First-principles data

With PBEsol, we obtain for tetragonal Al4Co6NbTa (space group I4/mmm) a density of states within about 0.4 eV of the Fermi level of 0.588 states/eV per atom. With PBEsol, we obtain for orthorhombic In2V3TiHf2C2 (space group Fmmm) a density of states within about 0.4 eV of the Fermi level of 0.829 states/eV per atom, a shear modulus (Hill average) of 81.88 GPa, a Young's modulus (Hill average) of 212.3 GPa, a highest zone-centre vibration of the computed cell of 685.2 cm⁻¹, a Poisson's ratio (Hill average) of 0.297 and a longitudinal speed of sound in a polycrystal of 5.600 km/s. Calculations on tetragonal AgIrY2C (space group P4/mmm) with PBEsol yield a density of states within about 0.4 eV of the Fermi level of 0.366 states/eV per atom and a highest zone-centre vibration of the computed cell of 986.8 cm⁻¹. With TM, we obtain for TiNi2 (space group Fd-3m) a density of states within about 0.4 eV of the Fermi level of 1.326 states/eV per atom. With TPSS, we obtain for trigonal TaNb5C3N3 (space group P3m1) a density of states within about 0.4 eV of the Fermi level of 0.402 states/eV per atom. With r²SCAN, we obtain for monoclinic PtZrSTe3 (space group Pm) a density of states within about 0.4 eV of the Fermi level of 0.222 states/eV per atom. With BLYP, we obtain for monoclinic ZnCu2Cd3O6 (space group C2) (remark: doubtful: the run may have ended in a false, metastable or unconverged electronic or spin state) a density of states within about 0.4 eV of the Fermi level of 0.646 states/eV per atom and a largest spin moment on one atom of 0.000 μB. With HSE06, we obtain for monoclinic Nb2Ta2Hf4SiGe3 (space group C2) a density of states within about 0.4 eV of the Fermi level of 0.356 states/eV per atom and an energy of mixing from Hf2TaNbGe2 and Hf2TaNbSi2 in the Immm structure of -0.242 meV/atom. Calculations on trigonal Ru2Nb3HfN6 (space group P3m1) with PBEsol yield a density of states within about 0.4 eV of the Fermi level of 0.561 states/eV per atom. With SOGGA, we obtain for orthorhombic Co4La2B2SiGe (space group Amm2) a density of states within about 0.4 eV of the Fermi level of 0.559 states/eV per atom and an energy of mixing from LaCo2BGe and LaCo2BSi in the I4mm structure of 1.386 meV/atom. Calculations on monoclinic Fe3YLa2Si6 (space group C2/m) (+2.25% shear strain between [100] and [010]) with r2SCAN+SOC yield a density of states within about 0.4 eV of the Fermi level of 0.702 states/eV per atom, an energy relative to the unstrained cell of 1.763 meV/atom and a shear stress of 1.458 GPa. Calculations on Pd2Co5NiGe4 (space group Fmm2) with r²SCAN yield a density of states within about 0.4 eV of the Fermi level of 0.492 states/eV per atom, a spin polarisation near the Fermi level of -47.85 % and a largest spin moment on one atom of 1.666 μB. Calculations on orthorhombic In2Ge2Ga2TeSe5 (space group Amm2) with PBEsol yield a density of states within about 0.4 eV of the Fermi level of 0.292 states/eV per atom and a highest zone-centre vibration of the computed cell of 173.1 cm⁻¹. With r²SCAN, we obtain for orthorhombic WNbSi (space group Pnma) a density of states within about 0.4 eV of the Fermi level of 0.576 states/eV per atom. With HSE06, we obtain for triclinic Pt2Sc2MgLi (space group P-1) a density of states within about 0.4 eV of the Fermi level of 0.506 states/eV per atom, a highest zone-centre vibration of the computed cell of 486.5 cm⁻¹ and an energy of mixing from MgScPt and LiScPt in the Cmcm structure of -0.399 meV/atom. With AM05, we obtain for MgCuZn2Se4 (space group I-42m) a density of states within about 0.4 eV of the Fermi level of 0.560 states/eV per atom. With r²SCAN, we obtain for Cd5HgO6 (space group C2/m) (remark: doubtful) a density of states within about 0.4 eV of the Fermi level of 0.244 states/eV per atom. With vdW-DF-C09, we obtain for orthorhombic Cu2SrO3 (space group Cmmm) (at 5 GPa) a density of states within about 0.4 eV of the Fermi level of 0.309 states/eV per atom. With SOGGA, we obtain for tetragonal InZnY2 (space group P4/mmm) a density of states within about 0.4 eV of the Fermi level of 0.673 states/eV per atom. Calculations on NbReMo2Se8 (space group Pmm2) (+1.5% biaxial strain in the (010) plane) with r²SCAN yield a density of states within about 0.4 eV of the Fermi level of 0.396 states/eV per atom. With rVV10, we obtain for trigonal Ti4S3Se3Te2 (space group P3m1) a density of states within about 0.4 eV of the Fermi level of 0.511 states/eV per atom, a shear modulus (Hill average) of 17.03 GPa, a Young's modulus (Hill average) of 44.04 GPa, an elastic constant C11 of 96.87 GPa, an elastic constant C12 of 26.81 GPa and an elastic constant C13 of 14.29 GPa. Calculations on rhombohedral HgCd3Sb4P4 (space group R3m) with SOGGA (remark: doubtful) yield a density of states within about 0.4 eV of the Fermi level of 0.359 states/eV per atom. Calculations on BaSrN2Cl (space group P-1) with r2SCAN-L yield a density of states within about 0.4 eV of the Fermi level of 0.424 states/eV per atom. Calculations on Hf2PTe2 (space group C2/m) with HSE06+D3(BJ) yield a density of states within about 0.4 eV of the Fermi level of 0.264 states/eV per atom. Calculations on Sn4Pb (space group I4/m) with HSEsol (remark: doubtful) yield a density of states within about 0.4 eV of the Fermi level of 0.400 states/eV per atom. Calculations on spinel V2MgO4 (space group Fd-3m) (+1.6% uniaxial strain along [001]) with r2SCAN+rVV10 (remark: not the ground state) yield a density of states within about 0.4 eV of the Fermi level of 0.499 states/eV per atom, a spin polarisation near the Fermi level of 99.49 %, a largest spin moment on one atom of 1.641 μB, an energy relative to the unstrained cell of 0.486 meV/atom and a uniaxial stress, positive in tension of 1.074 GPa. When V2MgO4 (Fd-3m) is measured, the ordered moment is 0.47 μB (for V, the component along c, at a low temperature, by neutron diffraction, on a single crystal). With HISS, we obtain for rhombohedral ordered Ba0.25Ca0.75Pb2 (space group R32) a density of states within about 0.4 eV of the Fermi level of 0.341 states/eV per atom. With HSE06, we obtain for orthorhombic dicalcium cuprate (Ca2CuO3) (space group Immm) a density of states within about 0.4 eV of the Fermi level of 0.102 states/eV per atom. Calculations on orthorhombic Pd2HfMg (space group Cmmm) with SOGGA yield a density of states within about 0.4 eV of the Fermi level of 0.591 states/eV per atom. With PBEsol, we obtain for LaYCu2In6 (space group Amm2) a density of states within about 0.4 eV of the Fermi level of 0.310 states/eV per atom, a highest zone-centre vibration of the computed cell of 241.8 cm⁻¹ and an energy of mixing from LaCuIn3 and YCuIn3 in the I4mm structure of 3.844 meV/atom. Calculations on CsCl-type ScMg with TPSS yield a density of states within about 0.4 eV of the Fermi level of 1.096 states/eV per atom. Calculations on rhombohedral cobalt trifluoride (CoF3) (space group R-3c) with PBEsol yield a density of states within about 0.4 eV of the Fermi level of 0.879 states/eV per atom, a spin polarisation near the Fermi level of -56.50 % and a largest spin moment on one atom of 1.708 μB. Experiment gives it an ordered moment of 4.4 μB (for Co, 4.2 K).